Calculated properties

* Ir2La3B2N3 [I4/mmm], (112)-oriented surface: DFT (PBEsol) surface energy 1.30 J m-2
* Ac4GeTe3 [Cmmm]: r2SCAN meta-GGA modulus of elasticity in shear 28 GPa, Young's modulus 71 GPa
* MoTa2O6 [P-31m]: r2SCAN+U net magnetic moment μ 0.00 μ_B/atom
* CdSb2O6 [P-31m]: HSE06 hybrid DFT (remark: or more) min[E_CB2(k) − E_CB1(k)] for k near the CBM (HSE06) 3 eV
* AgRuSc2 [Fm-3m], (110)-oriented surface: r2SCAN+rVV10 surface energy 1.71 J m-2
* FeZrGe2 [Cmce]: r2SCAN meta-GGA enthalpy of formation -0.47 eV/atom
* Ca2PtRhO6 [C2/m], neutral O vacancy: r2SCAN meta-GGA change in total supercell magnetisation on introducing a vacancy 0.00 μB
* tetragonal TiZn2O4, V_O[0], O-rich growth conditions: r2SCAN meta-GGA formation enthalpy 4.67 eV
* Cs6CdSe4 [P63mc]: r2SCAN meta-GGA ion-clamped dielectric constant (r²SCAN) 3.83
* GaRbGeAs4 [Pnma]: r2SCAN+rVV10 modulus of elasticity in shear 21 GPa, Young's modulus 52 GPa
* InSeS [P2_1/c], (102)-oriented surface: HSE06, as a correction to r2SCAN+rVV10 HSE06 ionization potential 6.38 eV, E_vac − EC (HSE06) 4.39 eV
* K2V3O8 [P4bm]: r2SCAN (on a learned potential's structures, which DFT didn't relax again where its forces were small, with any size correction from that potential's own relaxations) (remark: here with no correction for the supercell's size) diffusion barrier of interstitial copper along the most favourable path 1.164 eV
* ordered Ba0.25Sr0.75TiO3 [Im-3m]: HSE06 hybrid DFT calculated band gap with SOC 3.34 eV; vs experiment: Ba0.25Sr0.75TiO3 (alloy, Pm-3m): band gap 3.4 eV (film, UV-vis spectrophotometry)
* YHgIn [P63mc], (10-12) surface: r2SCAN meta-GGA surface energy 1.02 J m-2
* In7Ga8Al16WO48 [C2]: r2SCAN meta-GGA enthalpy of formation -2.51 eV/atom
* Cu9Si [Cmmm]: r2SCAN meta-GGA ρ_calc 8.66 g cm⁻³, energy above the lowest-energy combination of other phases 20 meV atom⁻¹, cohesion energy 3.99 eV/atom, N(EF) 0.29 per eV per atom